PET-OMat-S (machine-learned potential) run on In3GaP4 in I212121, neutral In vacancy (site 2 of 3), 32-atom cell, from the pure elements finished: formation energy = 3.95 eV
HSE06 hybrid DFT run on ZnAl2O4 spinel, Pd at the Al position, 1-in-8 replacement finished: lattice constant a = 8.152 Å, mean distance from the doped site to its 6 nearest neighbours = 2.074 Å, change in volume per atom = 2.657 %
DFT (PBEsol) run on YPSe in P2_1/m finished: theoretical band gap = 0.00 eV
HSE06 hybrid DFT run on (110)-oriented MgNb2Rh3 surface in P4/mmm, 8.2 Å thick film finished: density of states within about 0.2 eV of the Fermi level = 0.550 states/eV per atom
r2SCAN+rVV10 run on MnGaGe in P4/nmm, vanadium at the Ga position, 1-in-8 replacement (remark: doubtful: it includes the strain energy of another functional's geometry) finished: substitution energy = -0.20 eV
HSE06 hybrid DFT run on Mg2YAg in Imm2 finished: volume = 22.5 Å³ per atom
DFT (PBEsol) run on okayamalite (Ca2B2SiO7) finished: theoretical widest gap near the Fermi level = 5.826 eV, theoretical gap between filled and empty levels = 5.826 eV
DFT (PBEsol) run on (110)-oriented ScCrO4 surface in I4_1/amd, 9.5 Å thick film finished: theoretical band gap = 0.00 eV
r2SCAN+D3(BJ)-ATM run on BaAu3Tl3 in Pmmn finished: density of states within about 0.4 eV of the Fermi level = 0.391 states/eV per atom
HSE06 hybrid DFT run on La2PdGe2 in C2/m, neutral H interstitial defect, vs. pure elements, 30 atoms/cell (remark: doubtful: it includes the strain energy of another functional's geometry) finished: formation energy = -0.68 eV
PBEsol+SOC run on IrPdCo2Si2 in P4mm finished: density of states within about 0.4 eV of the Fermi level = 1.015 states/eV per atom, largest spin moment on one atom = 0.486 μB, largest orbital moment on one atom, in size = 0.047 μB
r2SCAN+SOC run on (100)-oriented PtAg2 surface in P2/m, 6.9 Å thick film finished: density of states within about 0.2 eV of the Fermi level = 0.429 states/eV per atom
DSH+SOC run on α-Li2IrO3 in C2/m finished: theoretical widest gap near the Fermi level = 2.173 eV, theoretical gap between filled and empty levels = 1.697 eV; vs measured: band gap 0.34 eV (optical conductivity onset)
HSE06 hybrid DFT run on InGa2AsSb2 in P3m1, Si at the Ga position (site 2 of 4), 1-in-12 replacement finished: theoretical gap between filled and empty levels = 0.000 eV
rVV10 run on Cu2SnCl6 in R-3 finished: volume = 23.4 Å³ per atom
HSE06 hybrid DFT run on ordered CsHgBrI1.5Cl0.5 in Pm (remark: doubtful: it relaxed to a cell whose proportions differ from the given one's by over 8%) finished: energy of mixing from CsHgBrI2 and CsHgBrCl2 in the P21/m structure = 2.473 meV/atom
HSE06 hybrid DFT run on MgInAlTe4 in I-4, Ga at the In position, 1-in-5 replacement finished: theoretical widest gap near the Fermi level = 2.214 eV, theoretical gap between filled and empty levels = 2.214 eV
DFT (PBEsol) run on Mg6Sc11MnSi12 in Amm2 finished: density of states within about 0.4 eV of the Fermi level = 0.454 states/eV per atom, spin polarisation near the Fermi level = 4.07 %, largest spin moment on one atom = 3.216 μB
r2SCAN+rVV10 run on Li2VGeO5 in P4/nmm, Pb at the Ge position, 1-in-4 replacement finished: theoretical widest gap near the Fermi level = 1.777 eV, theoretical gap between filled and empty levels = 0.000 eV
DFT (PBEsol) run on KTlAu2Te2 in P-3m1 finished: bulk modulus = 35 GPa
HSE06 hybrid DFT run on FePtNi in C2, (001) surface, 10.6 Å film (remark: doubtful: the run may have ended in a false, metastable or unconverged electronic or spin state) finished: work function = 4.64 eV
optB88-vdW run on Sn2Te3 in R-3m finished: density of states within about 0.4 eV of the Fermi level = 0.499 states/eV per atom
HSE06 hybrid DFT run on (010)-oriented InGa2P2Sb surface in Imm2, 8.2 Å thick film finished: theoretical band gap = 0.88 eV
HSE06 hybrid DFT run on La4As2TeS in Imma finished: density of states within about 0.4 eV of the Fermi level = 0.330 states/eV per atom